IrMn₃ in I4/mmm, no. 139, +2.4% biaxial strain parallel to (001) | PBEsol+DMFT | largest lasting moment of a d shell in the paramagnet 1.287 μB | largest instantaneous moment of a d shell 2.416 μB | mass enhancement of the quasiparticles 2.571
cotunnite-type SnCl2 in Pnma | HSE06 hybrid DFT | calculated band gap 3.47 eV [measured: band gap 3.9 eV]
TaLaN₂O in Fmmm, no. 69, uniaxial strain ∥ [100]: +1.5% | DFT (PBEsol) | volume 13.0 Å³ per atom
MgPd2Zn in P4/mmm, P4/mmm order with 67% unlike pairs | HSE06 hybrid DFT (remark: doubtful: the k-mesh, or the interpolation on it, may be too coarse) | density of states within about 0.4 eV of the Fermi level 0.220 states/eV per atom
KH₂PO₃Te in Cm, no. 8 | r2SCAN meta-GGA (remark: doubtful) | hole mass (harmonic mean over directions) 1.730 m_e
B7PAs2Sb4 in R3m | PET-OMAD-S (machine-learned potential) | lowest optical phonon at the zone centre (negative if imaginary) 51.74 cm⁻¹
CsBrF2 in P63/mmc, on the lattice of CsIF2 | HSE06 hybrid DFT | calculated band gap 4.81 eV
2H-NbSe₂, uniaxial strain ∥ [11̄00]: +3% | r2SCAN+D3(BJ) | volume 22.6 Å³ per atom [measured: unstrained NbSe2 (P63/mmc): volume 21.44 Å³/atom (diffraction)]
GaAlAg₆Mg₈ in I4/mmm, no. 139 | HSE06 hybrid DFT | calculated band gap 0.00 eV
GaCuO₂ in Pna2₁, no. 33, -2.4% biaxial strain parallel to (010) | DFT (PBEsol) | volume 11.4 Å³ per atom [measured: unstrained GaCuO2 (Pna21): volume 11.90 Å³/atom (293 K, diffraction)]
SrCuZnGe2 in I-4m2 | r2SCAN meta-GGA | elastic constant C33 136.2 GPa | elastic constant C44 52.93 GPa | Poisson's ratio (Hill average) 0.226 | longitudinal speed of sound in a polycrystal 4.685 km/s | transverse speed of sound in a polycrystal 2.788 km/s | elastic Debye temperature 343.4 K
Sn₂TiZrSe₂ in P4mm, no. 99 | PET-MAD-S 1.6 (machine-learned potential) | bulk modulus 99 GPa
Al₂GaFe₅ in P4/mmm, no. 123 | SevenNet-0 (machine-learned potential) | formation energy -0.24 eV per atom
Mo2IrCo5 in Amm2 | rev-vdW-DF2 | volume 11.9 Å³ per atom
B₅N₃As₂ in Cm, no. 8, +2% biaxial strain parallel to (001) | r2SCAN meta-GGA | longest distance from As to its first shell of neighbours 2.056 Å | strain normal to the (001) plane -0.745 %
Fe₃Se₄ in C2/m, no. 12, uniaxial strain ∥ [100]: -3% | DFT (PBEsol) | lattice constant a 11.43 Å | lattice constant b 3.500 Å | lattice constant c 5.941 Å | density 7.684 g/cm³ | mean distance to the nearest neighbour 2.345 Å | shortest distance from Fe to its first shell of neighbours 2.318 Å [measured: Fe3Se4 (C2/m): b = 3.53 Å (diffraction, on the paper's own axes); unstrained Fe3Se4 (monoclinic, pseudo NiAs type, C2/m): density 6.52 g/cm³ (powder, 293 K, X-ray density from cell, neutron diffraction)]
Pt6Ga8Si in R-3 | r2SCAN meta-GGA | formation energy -0.61 eV per atom
hcp Ar in P6₃/mmc, no. 194 | rVV10 | volume 34.1 Å³ per atom
PtNbS₂Se₂ in Pm, no. 6, at 2 GPa | DFT-LDA | density of states within about 0.2 eV of the Fermi level 0.501 states/eV per atom
Bi₂CdBa₂ in Cmc2₁, no. 36 | mTASK | hole mass (harmonic mean over directions) 0.251 m_e
BiBa₂Br in R3̄m, no. 166, -3% equibiaxial strain in (0001), other strain components zero | HSE06 hybrid DFT | calculated band gap 1.21 eV
SnCuCo in I4mm, no. 107, at 8 GPa | N12 | volume 13.4 Å³ per atom
PdCo₂SiO₄ in Fmm2, no. 42, -1.5% biaxial strain parallel to (001) | DFT (PBEsol) | net magnetic moment 0.74 μB per atom
reidite (ZrSiO₄), at 16 GPa | rigid-ion Morse (force field) | volume 9.4 Å³ per atom [measured: ZrSiO4 (I41/a) at ambient pressure: volume 9.81 Å³/atom (diffraction)]